DFT results

| formula | space group | system | theory | remark | result | experiment |
|---|---|---|---|---|---|---|
| AgCu₂PS₄ | Pmn2₁, no. 31 | Pd_Cu, 6.25% Pd | r²SCAN | - | calculated widest gap near the Fermi level 1.165 eV; calculated gap between filled and empty levels 0.246 eV | - |
| baddeleyite titanium(IV) oxide | - | - | GGA-PBEsol | - | calculated widest gap near the Fermi level 2.241 eV; calculated gap between filled and empty levels 2.241 eV | TiO2 (anatase, I41/amd): band gap = 3.2 eV (bulk value) |
| Al₆PAs₅ | P-4m2, no. 115 | neutral As_Al (site 2 of 3), 48-atom cell | B1WC | - | calculated widest gap near the Fermi level 0.440 eV; calculated gap between filled and empty levels 0.440 eV | - |
| Ga₅AlP₂As₄ | Pmm2, no. 25 | Si_Ga (site 4 of 5), 1 in 10 | r²SCAN | - | calculated widest gap near the Fermi level 1.039 eV; calculated gap between filled and empty levels 0.000 eV | - |
| beryllium dihydride | I-42d, no. 122 | neutral Hᵢ, 48-atom cell | rev-vdW-DF2 | - | calculated widest gap near the Fermi level 2.614 eV; calculated gap between filled and empty levels 0.000 eV | - |
| Sn2Ge2STe3 | R3m | - | DFT-LDA | - | calculated widest gap near the Fermi level 0.364 eV; calculated gap between filled and empty levels 0.364 eV | - |
| Li₃Ta₃O₈N | P-1, no. 2 | close pair | HSE | - | calculated widest gap near the Fermi level 3.191 eV; calculated gap between filled and empty levels 3.191 eV; interaction energy of the pair (negative for attraction) -2.274 eV | - |
| lithium niobite (LiNbO₂) | - | Na_Li, 25% Na | DFT-LDA | - | calculated widest gap near the Fermi level 2.176 eV; calculated gap between filled and empty levels 1.568 eV | - |
| Y₂Sc₅AlN₈ | C2/m, no. 12 | P_N (next to 4 Sc and 2 Y), 1 in 16 | revPBE0 | - | calculated widest gap near the Fermi level 1.599 eV; calculated gap between filled and empty levels 1.599 eV | - |
| chalcopyrite silver thioaluminate | I-42d, no. 122 | Rh_Al, 1 in 8 | HSE | doubtful | calculated widest gap near the Fermi level 0.860 eV | undoped AgAlS2 (I-42d): band gap = 3.19 eV (single crystal, 300 K, thermoreflectance) |
| MgLa₂CoO₆ | R-3, no. 148 | Ir_Co, 1 in 4 | HSE | - | calculated widest gap near the Fermi level 2.462 eV; calculated gap between filled and empty levels 0.000 eV; net spin moment of the cell 4 μB; largest spin moment on one atom 1.474 μB | - |
| AgCrTiS₄ | P2, no. 3 | - | r²SCAN+rVV10 | - | calculated widest gap near the Fermi level 0.260 eV; calculated gap between filled and empty levels 0.260 eV | - |
| NaAg₂PS₄ | I-42m, no. 121 | Si_P, 1 in 4 | GGA-PBEsol | - | calculated widest gap near the Fermi level 1.547 eV; calculated gap between filled and empty levels 0.000 eV | - |
| zinc metagermanate ilmenite | - | - | PBE0 | - | calculated widest gap near the Fermi level 5.178 eV; calculated gap between filled and empty levels 5.178 eV | - |
| SnGeTe₂ | C2, no. 5 | neutral V_Sn (site 3 of 3), 36-atom cell | vdW-DF2 | - | calculated widest gap near the Fermi level 0.483 eV; calculated gap between filled and empty levels 0.000 eV | - |
| BaSr₄O₅ | C2/m, no. 12 | Se_O (next to 2 Ba and 4 Sr), 4% Se | HSE | - | calculated widest gap near the Fermi level 4.045 eV; calculated gap between filled and empty levels 4.045 eV | - |
| dilithium carbonate | P6₃/mcm, no. 193 | neutral Oᵢ, 36-atom cell | HSE | - | calculated widest gap near the Fermi level 6.059 eV; calculated gap between filled and empty levels 6.059 eV | undoped Li2CO3 (C2/c): optical gap = 7.5 eV (roughly, between 7.1 and 7.6 eV by the onset's assumed shape, at 295 K, by reflection electron energy loss spectroscopy) |
| In₃Al₄As₄Sb₃ | Cm, no. 8 | Mg_Al (site 4 of 4), 1 in 12 | HSE | - | calculated widest gap near the Fermi level 0.322 eV; calculated gap between filled and empty levels 0.000 eV | - |
| scheelite-type barium molybdate(VI) | I4₁/a, no. 88 | Cd_Mo, 1 in 4 | B3LYP | - | calculated widest gap near the Fermi level 2.978 eV; calculated gap between filled and empty levels 2.978 eV; net spin moment of the cell 4 μB; largest spin moment on one atom 0.878 μB | undoped BaMoO4 (scheelite, I41/a): optical gap = 4.5 eV (powder, ball-milled 5 h at 500 rpm, crystallite size 24 nm, UV-Vis absorption) |
| willemite-type zinc orthogermanate | - | neutral V_O (site 3 of 4), 42-atom cell | r²SCAN+D3(BJ) | - | calculated widest gap near the Fermi level 2.408 eV; calculated gap between filled and empty levels 2.408 eV | undoped Zn2GeO4 (R-3): band gap = 4.68 eV |
| YAgS2 | P3m1 | Cd substituting for Ag, 1 in 9 | r²SCAN | - | calculated widest gap near the Fermi level 2.477 eV; calculated gap between filled and empty levels 0.000 eV | - |
| silicon(IV) oxide | I-42d, no. 122 | Bi_Si, 1 in 16 | DD-RSH-CAM | doubtful | calculated widest gap near the Fermi level 4.809 eV | undoped SiO2 (phase not stated): band gap = 9.0 eV (indirect) |
| SnSb₂Te₄ | R-3m, no. 166 | Se_Te (3-fold site), 1 in 16 | optB88-vdW | - | calculated widest gap near the Fermi level 0.334 eV; calculated gap between filled and empty levels 0.334 eV | - |
| Ba₂CdH₆ | I4/mmm, no. 139 | neutral Ba_Cd, 36-atom cell | r²SCAN50 | - | calculated widest gap near the Fermi level 4.463 eV; calculated gap between filled and empty levels 4.463 eV | - |